{"formula": "tetragonal La4Cu4O4SSe3", "sg": "P4mm, No. 99", "xc": "DFT-PBEsol", "unit-cell edge length a [angstrom]": 5.658, "c [angstrom]": 8.564, "density [g cm⁻³]": 6.921, "nearest-neighbor distance averaged over all atoms [angstrom]": 2.376}
{"formula": "orthorhombic PbHg3S2Te2", "sg": "Amm2, No. 38", "xc": "DFT (LDA)", "calculated minimum vertical band gap [eV]": 0.612}
{"formula": "α-zinc diphosphide", "case": "+3% biaxial strain in the (001) plane", "xc": "r2SCAN+D3(BJ)", "calculated electronic band gap [eV]": 1.44, "lab value": "unstrained ZnP2 (P41212): band gap 2.18 eV (single crystal, 293 K)"}
{"formula": "orthorhombic Sc2TaRu3Si3 (scandium tantalum ruthenium silicide)", "sg": "Amm2, No. 38", "xc": "mBEEF", "ΔEf [eV/atom]": -0.82}
{"formula": "trigonal In5AlAs3Bi3", "sg": "P3m1, No. 156", "xc": "DFT-PBEsol", "elastic constant C44 [GPa]": 15.91, "Voigt-Reuss-Hill Poisson ratio ν_VRH": 0.329, "polycrystalline longitudinal elastic wave velocity vl [km s⁻¹]": 3.275, "transverse acoustic velocity vT in polycrystalline form [km s⁻¹]": 1.652, "θD from the mean sound velocity [K]": 173.9}
{"formula": "monoclinic Sc4Se3STe2", "sg": "C2, No. 5", "xc": "DFT-r2SCAN", "ΔEf [eV/atom]": -1.82}
{"formula": "trigonal Nb6CN2", "sg": "P312, No. 149", "xc": "DFT-HSE06", "elastic constant C33 [GPa]": 494.6, "elastic constant C44 [GPa]": 153.1, "Voigt-Reuss-Hill Poisson ratio ν_VRH": 0.273, "polycrystalline longitudinal elastic wave velocity vl [km s⁻¹]": 7.644, "transverse acoustic velocity vT in polycrystalline form [km s⁻¹]": 4.274, "θD from the mean sound velocity [K]": 596.6}
{"formula": "tetragonal intermetallic HfPt4", "sg": "I4/m, No. 87", "xc": "DFT-HSE06", "calculated electronic band gap [eV]": 0.00}
{"formula": "cubic intermetallic LaScGa2", "sg": "Fm-3m, No. 225", "xc": "DFT-PBEsol", "ρ(300 K) [micro-ohm cm]": 26.2}
{"formula": "triclinic La2YMoO6 (lanthanum yttrium molybdenum oxide)", "sg": "P1, No. 1", "xc": "DFT-HSE06", "remark": "not the ground state", "magnetic moment per atom [μB/atom]": 0.30}
{"formula": "monoclinic GaBP2", "sg": "Cm, No. 8", "xc": "DFT-r2SCAN", "directionally averaged hole effective mass (harmonic mean) [m_e]": 0.331, "Voigt–Reuss–Hill shear modulus [GPa]": 89.68, "Hill-averaged Young's modulus [GPa]": 214.1, "highest Γ-point phonon frequency of the simulation cell [1/cm]": 714.8, "BP–GaP mixing energy (P63mc endmembers as reference) [meV per atom]": 236.9, "Voigt-Reuss-Hill Poisson ratio ν_VRH": 0.194}
{"formula": "trigonal RaP2O6", "sg": "P-31m, No. 162", "xc": "DFT-r2SCAN", "remark": "doubtful", "directionally averaged hole effective mass (harmonic mean) [m_e]": 2.905}
{"formula": "tetragonal intermetallic MnRh2Al3", "sg": "P4/mmm, No. 123", "case": "+1.5% biaxial strain in the (001) plane", "xc": "PBEsol+SOC", "magnetic moment per atom [μB/atom]": 0.34}
{"formula": "orthorhombic HfPb2GeO8", "sg": "Imm2, No. 44", "xc": "DFT (LDA)", "remark": "doubtful: it includes the strain energy of another functional's geometry", "ΔEf [eV/atom]": -2.03}
{"formula": "triclinic calcium pyrovanadate", "sg": "P-1, No. 2", "case": "+3% uniaxial strain along [010]", "xc": "rev-vdW-DF2", "calculated minimum vertical band gap [eV]": 2.829, "lab value": "unstrained Ca2V2O7 (P-1): band gap 2.67 eV (powder, UV-visible absorption edge)"}
{"formula": "cubic ordered Ba0.5Ca0.5", "sg": "Fd-3m, No. 227", "xc": "r2SCAN-L", "cell volume per atom [Å³ per atom]": 50.7}